Simulation summary

DFT-r2SCAN run on Sr6AlInO2 (space group Fm-3m) finished: computed Eg = 0.00 eV
vdW-DF2 run on ordered Ga0.75Al0.25Se0.75S0.25 (space group P3m1) finished: computed Eg = 1.17 eV
CAM-B3LYP run on cadmium zirconium fluoride (CdZrF6) (space group P-31c), (0001) in-plane biaxial strain of -1.5%, no out-of-plane cell relaxation finished: computed Eg = 11.33 eV
DFT (LDA) run on KCdCO3F (space group P-6m2) finished: computed Eg = 1.83 eV; vs lab value: optical gap = 5.11 eV (powder, diffuse reflectance)
DFT-HSE06 run on calcium lanthanum yttrium telluride (CaLaY2Te4) (space group P2/m) finished: computed Eg = 0.00 eV
optB88-vdW run on Ga4GeSb2Te (space group Cm) finished: computed Eg = 0.00 eV
DFT-HSE06 run on copper bismuth selenide (Cu3BiSe4) (space group P-43m) finished: computed Eg = 0.00 eV
evGW0@r²SCAN run on KPH (space group P1), under uniaxial strain of +1.5% in the [100] direction finished: computed Eg = 4.07 eV
vdW-DF-C09 run on Hg2Zn4SeTe5 (space group P3m1) finished: computed Eg = 0.00 eV
EV93 run on HfTaNb2S8 (space group C2/m) finished: computed Eg = 0.00 eV
DFT-HSE06 run on Zn3Hg5Se4Te4 (space group Cm), Cm order with 58% unlike pairs finished: computed Eg = 0.18 eV
DFT-PBEsol run on niobium boride (Nb3B2) (space group P4/mbm), under uniaxial strain of +1% in the [110] direction finished: computed Eg = 0.00 eV; vs lab value: unstrained Nb3B2 (P4/mbm): band gap = 0 eV (metallic, no gap)
WC run on silver palladium oxide (Ag2PdO2) (space group Immm), biaxially strained by +2% in the (010) plane finished: computed Eg = 0.00 eV
DFT-HSE06 run on vanadium palladium telluride (VPd5Te) (space group P4/mmm), under uniaxial strain of -0.75% in the [001] direction finished: computed Eg = 0.00 eV
optB88-vdW run on α-CdP2, (100) in-plane biaxial strain of +2%, no out-of-plane cell relaxation finished: computed Eg = 1.50 eV; vs lab value: unstrained CdP2 (P43212): band gap = 2.06 eV (single crystal, 300 K)
M06-2X run on ZrSeTe (space group I212121), +1% uniaxial strain along [010], other dimensions held finished: computed Eg = 3.79 eV